Computed values

[HSEsol] hexagonal AuBaSn (space group P6_3/mmc, #194), +1.5% biaxial strain in the (11-20) plane, other dimensions held (remark: without LO-TO splitting): highest optical phonon frequency at Γ = 148 cm-1
[PET-OMat-S (machine-learned potential)] tetragonal AgLuPd2 (space group P4/mmm, #123) (remark: without LO-TO splitting): highest optical phonon frequency at Γ = 166 cm-1
[r²SCAN] Ag2HgSnSTe3 (space group Cm), at 4 GPa (remark: without LO-TO splitting): highest optical phonon frequency at Γ = 334 cm-1
[PET-MAD-S 1.6 (machine-learned potential)] TiRhGe (space group P-62m) (remark: without LO-TO splitting): highest optical phonon frequency at Γ = 284 cm-1
[MACE-MPA-0+D3(BJ) (machine-learned potential)] trigonal As2BaO8Zr (space group P-3, #147) (remark: without LO-TO splitting): highest optical phonon frequency at Γ = 893 cm-1
[HSE] tetragonal F2FeO2Pb2 (space group I4/mmm, #139) (remark: without LO-TO splitting): highest optical phonon frequency at Γ = 449 cm-1
[GGA-PBEsol] α-SSn, -2.4% biaxial strain in the (010) plane (remark: doubtful: it relaxed to a cell whose proportions differ from the given one's by over 8%; without LO-TO splitting): highest optical phonon frequency at Γ = 284 cm-1
[MACE-MPA-0 (machine-learned potential)] CoNi4 (space group Immm) (remark: without LO-TO splitting): highest optical phonon frequency at Γ = 251 cm-1
[PET-OMAD-S+D3(BJ) (machine-learned potential)] monoclinic Cl2NbSe2 (space group C2/m, #12) (remark: doubtful: it relaxed to a cell whose proportions differ from the given one's by over 8%; without LO-TO splitting): highest optical phonon frequency at Γ = 335 cm-1
[GGA-PBEsol] tetragonal ordered In0.5Al0.5P (space group P-4m2, #115), +3% biaxial strain in the (100) plane, other dimensions held (remark: without LO-TO splitting): highest optical phonon frequency at Γ = 400 cm-1
[vdW-DF2] chalcopyrite GeP2Zn (space group I-42d, #122), +1% biaxial strain in the (110) plane (remark: without LO-TO splitting): highest optical phonon frequency at Γ = 333 cm-1 [observed: unstrained GeP2Zn (I-42d): highest zone-centre phonon 399 cm⁻¹ (optical phonon spectroscopy)]
[DFT-LDA] AlGa2PSb2 (space group I-4m2) (remark: without LO-TO splitting): highest optical phonon frequency at Γ = 360 cm-1
[N12] tetragonal ordered Mg0.5Zn0.5S0.5Se0.5 (space group P-4m2, #115) (remark: without LO-TO splitting): highest optical phonon frequency at Γ = 375 cm-1
[PET-OMat-S (machine-learned potential)] tetragonal BeS4Zn3 (space group I-42m, #121) (remark: without LO-TO splitting): highest optical phonon frequency at Γ = 505 cm-1
[HSE] tetragonal MgRh2W (space group P4/mmm, #123), +4.5% biaxial strain in the (100) plane (remark: without LO-TO splitting): highest optical phonon frequency at Γ = 225 cm-1
[r²SCAN] orthorhombic SeSiZr3 (space group Cmcm, #63), +1.6% biaxial strain in the (001) plane (remark: without LO-TO splitting): highest optical phonon frequency at Γ = 348 cm-1